According to PET-OMAD-S (machine-learned potential), HfZrC2 (No. 166) has an E_f of -1.0 eV per atom.
According to DFT-PBEsol, the (001) surface of Ni3In2Sb2 (C2/m) (14.9 Å film) has a surface energy σ of 0.8 J/m².
At the vdW-DF2 level, neutral sulfur on the platinum site (S_Pt) in a sheet of HfZrPtS6 (36-atom cell, from the pure elements) (remark: doubtful: it includes the strain energy of another functional's geometry) shows an energy of formation of 2.0 eV.
According to BLYP, HfV2H4 (No. 88) has a N(E) within ~0.4 eV of E_F of 0.515 states/eV per atom.
At the DFT-PBE level, neutral indium on the arsenic site (In_As) (site 2 of 2) in In4BAs2Sb3 (No. 8) (30-atom cell) shows a N(E) within ~0.4 eV of E_F of 0.240 states/eV per atom.
According to DFT-PBE, gallium incorporated on the tin sublattice (Ga_Sn) (site 1 of 2) in Ni2CuSn (No. 38) (1 in 8) has a unit cell dimension a of 4.290 Å, a cell length b of 5.325 Å, a unit-cell parameter c of 9.291 Å, an average bond length at the dopant site (12 nearest neighbors) of 2.616 Å and a lattice volume change on a per-atom basis of -1.462 %.
According to DFT-PBEsol, CoAgCu2Al6(11-20) (No. 156) (6.2 Å film) has a surface energy σ of 1.4 J/m².
At the AM05 level, FeNi2(110) (No. 139) (5.3 Å film) (remark: doubtful: it includes the strain energy of another functional's geometry) shows a surface energy σ of 2.9 J/m².
According to DFT-PBEsol, CoPtNi(100) (No. 129) (3.9 Å film) (remark: doubtful) has a surface energy σ of 2.5 J/m².
According to DFT (LDA), rock-salt AgCl (Fm-3m) has a unit cell dimension a of 5.354 Å. Experimentally, it has a = 5.547 Å (sodium chloride structure).
According to DFT-PBE, monoclinic InGaO3(100) (6.5 Å film) has a surface energy σ of 0.4 J/m².
According to PET-OMAD-S+D3(BJ) (machine-learned potential), Mo3Se5Te (No. 8) has a V/N of 19 Å³ per atom.
At the DFT (LDA) level, Ga3Al2As3Sb2(100) (No. 119) (4.2 Å film) shows an IP of 5.1 eV.
At the DFT-PBEsol level, BaMg2PbSb (Pmm2) shows an E_f of -0.5 eV per atom.
According to DFT-r2SCAN, TiO2-II(010) (No. 60) (11.2 Å film) has an average nearest-neighbor distance of 1.851 Å, a slab thickness d between the centres of the outermost atoms of 9.830 Å and a minimum atomic pair distance r_min of 1.804 Å.
At the DFT-PBEsol level, SnSi2O6 (No. 5) shows a unit cell dimension a of 9.199 Å, a cell length b of 4.871 Å and a unit-cell parameter c of 5.688 Å.
According to PW91, Ga2AlPAs2 (No. 8) (under -1% of biaxial strain in the (001) plane (on the ordered crystal's own axes)) has a theoretical largest gap near E_F of 1.454 eV and a theoretical HOMO-LUMO energy gap ΔE_HL of 1.454 eV.
According to DFT-r2SCAN, Ca2PI (R-3m) has an E_f of -1.7 eV per atom.
According to DFT (LDA), the neutral carbon self-interstitial (C_i) in Ti2HfCN2 (No. 156) (24-atom cell, from the pure elements) (remark: doubtful: it includes the strain energy of another functional's geometry) has an energy of formation of 4.9 eV.
According to DFT-PBEsol, tetragonal WO3(100) (No. 130) (10.5 Å film) has a surface energy σ of 0.9 J/m².
At the PET-MAD-S 1.6 (machine-learned potential) level, KNbS3 (R3m) shows a V/N of 24 Å³ per atom.
At the HSEsol level, Sr2H3NO6 (No. 189) shows a theoretical energy band gap of 4.5 eV.
According to DFT-PBE, hafnium incorporated on the titanium sublattice (Hf_Ti) (site 2 of 3) in Ti4Mo4C5 (No. 8) (1 in 8) has a unit cell dimension a of 10.45 Å, a cell length b of 6.118 Å, a unit-cell parameter c of 6.070 Å, an average bond length at the dopant site (3 nearest neighbors) of 2.253 Å and a lattice volume change on a per-atom basis of 1.161 %.
At the DFT-PBEsol level, PtNiSi2 (No. 26) shows a N(E) within ~0.2 eV of E_F of 0.238 states/eV per atom.
According to SevenNet-0 (machine-learned potential), Y2O3 (P21/m) has a V/N of 14 Å³ per atom. As measured, Y2O3 (Ia-3) has a volume of 14.91 Å³/atom (diffraction).
According to vdW-DF-cx, NiCu2(010) (No. 71) (14.1 Å film) has a N(E) within ~0.2 eV of E_F of 0.750 states/eV per atom.
According to DFT-r2SCAN, Fe6AlAsN2(100) (No. 121) (7.8 Å film) (remark: doubtful: it includes the strain energy of another functional's geometry) has a surface energy σ of 1.4 J/m².
According to HSE06@PBE, a (11-20) slab of MgZnSe2 (about 8 Å thick, with O for the outermost Se) has a CBM depth below vacuum of 3.1 eV.
According to PBE+D3(BJ), a neutral vacancy on the sulfur sublattice (V_S) (site 1 of 2) in HfS2 (No. 186) (24-atom cell, Hf-rich) has an energy of formation of 1.8 eV.
According to PBE+D3(BJ), a nanosheet of Sb2Te3 (No. 166) (2 layers) has a theoretical direct gap E_g,dir of 0.417 eV.
According to DFT-PBE, CsScBr2Cl (No. 123) (remark: doubtful: the cell and its end members may not have kept one structure) has a ΔE_mix vs. Pm-3m CsScBr3 and Pm-3m CsScCl3 of 3.944 meV atom⁻¹.
At the PET-OMat-S (machine-learned potential) level, FeSi-type CoGe(001) (4.6 Å film) shows a surface energy σ of 1.2 J/m².